DFT results

[r2SCAN meta-GGA] (110)-oriented Ti7Ni3 surface (P4/mmm, no. 123), without spin polarization: E_vac − EF = 3.95 eV
[r2SCAN meta-GGA] Sc4TiN5 (C2/m, no. 12): volume per atom = 10.9 Å³/atom
[r2SCAN meta-GGA] Gd2CoAl4Sn2 (I4/mmm, no. 139): modulus of rigidity = 57 GPa, Young's modulus E = 140 GPa
[r2SCAN meta-GGA] (101)-oriented ScTi2Ga4 surface (I4/mmm, no. 139): E_vac − EF = 4.52 eV
[r2SCAN+DMFT at 600 K with a fixed double counting] Mn5Al (Cmmm, no. 65): magnetic-ion character at the poorer band edge in DMFT, set to 0 if gapless or if a wide band determines the gap = 0.00 %
[HSE06 hybrid DFT] Hf3O3N2 (Cmcm, no. 63): theoretical energy band gap = 4.58 eV
[diffusion Monte Carlo on cohesion (with LDA's fixed nodes, against r2SCAN)] zircon-type scandium orthoarsenate (I4_1/amd, no. 141): change in cohesive energy on going from DFT to diffusion QMC = 0.08 eV/atom
[r2SCAN meta-GGA] Rb2K(CO3)F (C2, no. 5): theoretical energy band gap = 4.38 eV
[r2SCAN meta-GGA] SnMoO2 (C2/m, no. 12): bulk modulus K = 110 GPa
[r2SCAN meta-GGA] Hf2TiO6 (Pbcn): modulus of rigidity = 74.1 GPa, Young's modulus E = 194 GPa
[r2SCAN meta-GGA] Cr2Re (Fd-3m, no. 227): ΔHf = 0.19 eV/atom
[evGW0 from r2SCAN] yttrium indate (Pm-3m, no. 221): Eg^dir (evGW₀) = 4.58 eV
[r2SCAN meta-GGA] titanium monoantimonide (P6_3/mmc, no. 194): volume per atom = 21.8 Å³/atom
[r2SCAN meta-GGA] CaMgPd (Pnma, no. 62): bulk modulus K = 55 GPa
[r2SCAN meta-GGA] (101)-oriented TiCoSi surface (Pnma, no. 62): surface energy σ = 2.28 J/m^2
[r2SCAN meta-GGA] TlCu4S3 (P4/mmm, no. 123): ΔHf = -0.30 eV/atom
[r2SCAN meta-GGA] Na4VO4 (P-1, no. 2): volume per atom = 13.6 Å³/atom
[DFT (PBEsol)] HfZr2Rh3 (P-3m1, no. 164): calculated density = 10.83 g/cm^3, energy relative to competing phases = 64 meV per atom, DOS at the Fermi level = 0.93 per eV per atom
[r2SCAN+rVV10] Cd3Se2S (Cc, no. 9): volume per atom = 27.2 Å³/atom
[Boltzmann transport at a constant relaxation time (r2SCAN's bands fitted to HSE06's, with spin-orbit coupling)] Ba2PtB10 (Pbam, no. 55), temperature: 300, bands: hse06, doping: 20: S (p-type, 10²⁰ cm⁻³, 300 K, constant τ) = 151 uV/K, p-type conductivity mass at 300 K and a doping level of 10²⁰ cm⁻³ = 0.38 m0, p-type Fermi surface complexity factor Nv*K* at 10²⁰ cm⁻³ and 300 K = 6.6, (S²σ)_max for hole doping (CRTA, τ = 10 fs, T = 300 K) = 17.8 μW/(cm K²), p-type PF_max (best axis, 300 K, τ = 10 fs) = 32.4 μW/(cm K²), ratio of the maximum p-type power factor along the best axis to the worst-axis power factor at the same carrier concentration and 300 K = 3.1
[r2SCAN meta-GGA] Fe5Ga (C2/m, no. 12): bulk modulus K = 164 GPa
[r2SCAN+rVV10] SrFeC (P4/nmm): ΔHf = 0.06 eV/atom
[r2SCAN meta-GGA] C16 Zr2Ni, without spin polarization: volume per atom = 18.3 Å³/atom; vs experiment: Zr2Ni (I4/mcm): volume 18.32 Å³/atom (diffraction)
[r2SCAN meta-GGA] Al2Si2O7 (C2/c, no. 15): bulk modulus K = 146 GPa
[HSE06 hybrid DFT] Mg2GeSiP4 (I-4, no. 82): theoretical energy band gap = 2.10 eV
[r2SCAN meta-GGA] (211)-oriented antiperovskite Co3CuN surface: surface energy σ = 2.11 J/m^2
[HSE06 hybrid DFT] InAl2N3 (Cmc2_1, no. 36): theoretical energy band gap = 3.51 eV
[r2SCAN meta-GGA] ZnSe2 (P-421m): calculated density = 4.81 g/cm^3, energy relative to competing phases = 97 meV per atom, cohesive energy of the solid = 2.65 eV/atom
[r2SCAN meta-GGA] (114)-oriented MgAu7Al2 surface (I4/mmm, no. 139): E_vac − EF = 4.67 eV
[PBEsol+DMFT at 600 K with a fixed double counting] CrB4 (Im-3m): magnetic-ion character at the poorer band edge in DMFT, set to 0 if gapless or if a wide band determines the gap = 0.00 %
[r2SCAN meta-GGA] MgMnTe2 (I-42d): modulus of rigidity = 13 GPa, Young's modulus E = 35 GPa
[r2SCAN meta-GGA] Ca2BiGaO6 (R3, no. 146): bulk modulus K = 138 GPa